Simulation summary

Task: estimate the HSE06 result for ludlockite Fe$_{4}$PbAs$_{10}$O$_{22}$ (+1% (001) biaxial strain, out-of-plane dimension fixed) (remark: not the ground state).
Answer: highest spin magnetic moment among all atomic sites 4.208 μB

Task: estimate the B1WC result for monoclinic C$_{6}$H$_{14}$Cl$_{4}$CoSb$_{2}$ (P2$_{1}$/c).
Answer: computed energy band gap 3.77 eV

Q: What does PBEsol give for MoPtCo (P21/m)?
A: The E$_{form}$ is -0.20 eV/atom.

Task: estimate the r2SCAN result for monoclinic SnCdPb$_{2}$Se$_{2}$S$_{2}$ (Pm) ((100) in-plane biaxial strain of -1.6%).
Answer: ΔE vs. the undeformed cell 3.279 meV per atom and mean in-plane stress σ$_{∥}$ (positive = tensile) -1.281 GPa

Q: What does rVV10 give for face-centered cubic Rn?
A: The photon energy at which the absorption coefficient reaches 10 μm⁻¹ is 5.259 eV, the power reflection coefficient at 589 nm is 8.659 %, the refractive index n (λ = 589 nm) is 1.834, the extinction coefficient at 589 nm is 0.000, the refractive index n (λ = 193 nm) is 2.679 and the extinction coefficient at 193 nm is 0.554.

Q: What does PBEsol+D3(BJ) give for monoclinic C$_{28}$H$_{18}$N$_{2}$O$_{2}$ (P2$_{1}$/c) (under 4.5 GPa) (remark: doubtful: the gap is so narrow that the bands may be crossed or inverted)?
A: The computed smallest valence-to-conduction band gap at the same k-point is 0.052 eV.
Experimentally, C28H18N2O2 (P21/c) has an optical gap of 1.7 eV (film, UV-vis absorption edge).

Q: What does r²SCAN+D3(BJ) give for tetragonal GeBr$_{4}$ (germanium tetrabromide) (I$\bar{4}$2m) (under 4.5 GPa)?
A: The computed energy band gap is 2.70 eV.

Task: estimate the OFR2 result for tetragonal MnAl (manganese aluminum) (P4/mmm).
Answer: volume 12.9 Å^3/atom